Simulation summary

Task: estimate the GAM result for InSi [Cmcm, orthorhombic].
Answer: volume 20 Å^3/atom

Q: What does DFT (r2SCAN) give for LiBeP [R-3m]?
A: The calculated minimum direct band gap is 2.581 eV.

Q: What does HISS give for chalcopyrite CuBS$_2$ (+0.5% uniaxial strain along [110])?
A: The calculated electronic band gap is 3.2 eV.
In the lab, unstrained CuBS2 (I-42d) shows a band gap of 3.61 eV (powder, UV-Vis diffuse reflectance).

Task: estimate the BEEF-vdW result for Ti$_3$S$_2$Se$_4$ [P3m1, trigonal] (+1% biaxial strain in the (0001) plane, other dimensions held).
Answer: near-Fermi-level density of states (DOS, window half-width ≈ 0.2 eV) 0.279 states/eV per atom, elastic strain energy 1.334 meV/atom and mean in-plane stress (negative in compression) 1.154 GPa

Task: estimate the HSE06+D3(BJ) result for Ti$_2$HfTe$_6$ [P-31m, trigonal] (-1% biaxial strain in the (0001) plane).
Answer: near-Fermi-level density of states (DOS, window half-width ≈ 0.2 eV) 0.291 states/eV per atom, elastic strain energy 1.983 meV/atom and mean in-plane stress (negative in compression) -1.114 GPa

Q: What does rSCAN give for GaBP$_2$ [P-4m2, tetragonal] (-1.2% biaxial strain in the (110) plane)?
A: The elastic strain energy is 3.412 meV/atom and the mean in-plane stress (negative in compression) is -2.939 GPa.

Task: estimate the HISS+SOC result for Al$_2$In$_2$N$_3$Sb [Cm, monoclinic].
Answer: near-Fermi-level density of states (DOS, window half-width ≈ 0.2 eV) 0.085 states/eV per atom

Q: What does DD-PBE0 give for zirconium disulfide [R-3m, rhombohedral]?
A: The calculated minimum direct band gap is 2.247 eV.

Task: estimate the PET-OMat-S (machine-learned potential) result for AlAuInCa [Cmc2$_1$, orthorhombic] (remark: without LO-TO splitting).
Answer: highest-frequency Γ mode without LO–TO splitting 246 1/cm

Q: What does DFT (r2SCAN) give for stannite Cu2ZnGeSe4 [I-42m] (+1.8% shear strain between [001] and [100]) (remark: without LO-TO splitting)?
A: The highest-frequency Γ mode without LO–TO splitting is 265 1/cm.

Q: What does GAM give for Al$_2$AuCuO$_4$ [P-6m2, hexagonal] (1 + 1 superlattice)?
A: The θ$_D$ from elastic constants is 466.3 K.

Q: What does HSE06+BSE give for Zn$_3$CaO$_4$ [P-43m, cubic]?
A: The RI at 589 nm (incl. excitons) is 2.151.

Q: What does DFT (r2SCAN) give for Co$_4$RhNb [F-43m, cubic]?
A: The volume is 12 Å^3/atom.

Q: What does SG4 give for GaK$_2$F$_5$ [P4/mmm, tetragonal]?
A: The volume is 17 Å^3/atom.

Q: What does DFT (LDA) give for CaBa$_3$Se$_4$ [Cmmm, orthorhombic]?
A: The volume is 32 Å^3/atom.

Task: estimate the DFT (r2SCAN) result for NiHg [Pm-3m, cubic] (-1.5% biaxial strain in the (001) plane).
Answer: volume 15 Å^3/atom
When unstrained NiHg (P4/mmm) is measured, the volume is 13.98 Å³/atom (diffraction).

Task: estimate the r2SCAN-L result for trigonal Cs2LiScCl6 [P-3m1].
Answer: volume 28 Å^3/atom
In experiments on Cs2LiScCl6 (R-3m), the volume is 27.66 Å³/atom (diffraction).

Q: What does hybrid DFT (HSE06) give for alpha-calcium (-1.5% uniaxial strain along [111])?
A: The near-Fermi-level density of states (DOS, window half-width ≈ 0.2 eV) is 0.947 states/eV per atom and the Fermi-surface average of v$_F$ is 5.547 10⁵ m/s.

Q: What does hybrid DFT (HSE06) give for ZnPtCoZr [F-43m, cubic] (on the lattice of ZrCoNiZn)?
A: The magnetic moment is 0.3 μB/atom.

Q: What does hybrid DFT (HSE06) give for RuNiSrGe$_2$ [I-4m2, tetragonal]?
A: The calculated electronic band gap is 0.0 eV.

Q: What does DFT (LDA) give for Sn2SiS2Se4 [P3m1] (on the lattice of Sn2GeS2Se4)?
A: The calculated electronic band gap is 0.2 eV.

Q: What does WC give for LaPd2Ga [R-3m] (on the lattice of LaPd2Sn)?
A: The calculated electronic band gap is 0.0 eV.

Task: estimate the hybrid DFT (HSE06) result for Ge$_2$BiSbTe$_5$ [Cm, monoclinic].
Answer: calculated minimum direct band gap 0.453 eV and hole eff. mass (directional harmonic avg.) 0.245 m0

Task: estimate the r2SCAN+D3(BJ) result for Hf2H4Se3S [Cm].
Answer: volume 21 Å^3/atom

Q: What does DD-r2SCANH give for TlScLi$_2$S$_2$Se$_2$ [P1, triclinic]?
A: The calculated electronic band gap is 3.0 eV.

Task: estimate the PET-MAD-S 1.6+D3(BJ) (machine-learned potential) result for RbCs4AuP2 [R-3m].
Answer: G$_{VRH}$ 5.25 GPa, E$_{VRH}$ 14.26 GPa, elastic constant C$_{11}$ 32.43 GPa, elastic constant C$_{12}$ 15.94 GPa, elastic constant C$_{13}$ 2.86 GPa and elastic constant C$_{33}$ 43.03 GPa

Q: What does hybrid DFT (HSE06) give for B$_2$PBi [R3m, rhombohedral]?
A: The calculated electronic band gap is 0.5 eV.

Q: What does DFT-PBEsol give for LuSH [P6$_3$/mmc, hexagonal] (remark: without LO-TO splitting)?
A: The highest-frequency Γ mode without LO–TO splitting is 1291 1/cm.

Task: estimate the DFT (r2SCAN) result for quaternary Heusler MnCoNiSn [F-43m].
Answer: volume 14 Å^3/atom

Task: estimate the DFT-PBEsol result for rubidium iodate [R3c, rhombohedral] (remark: doubtful: it relaxed to a cell whose proportions differ from the given one's by over 8%).
Answer: orientationally averaged electronic relative permittivity ε$_r$,∞ 3.920, direction-averaged n(0) 1.980 and optical birefringence (extraordinary minus ordinary) -0.154

Task: estimate the DFT (r2SCAN) result for Zn$_4$BeTe$_5$ [R3m, rhombohedral].
Answer: hole eff. mass (directional harmonic avg.) 0.261 m0

Task: estimate the r2SCAN+SOC result for AuMn$_2$Ge [P4/mmm, tetragonal].
Answer: magnetic moment 2.1 μB/atom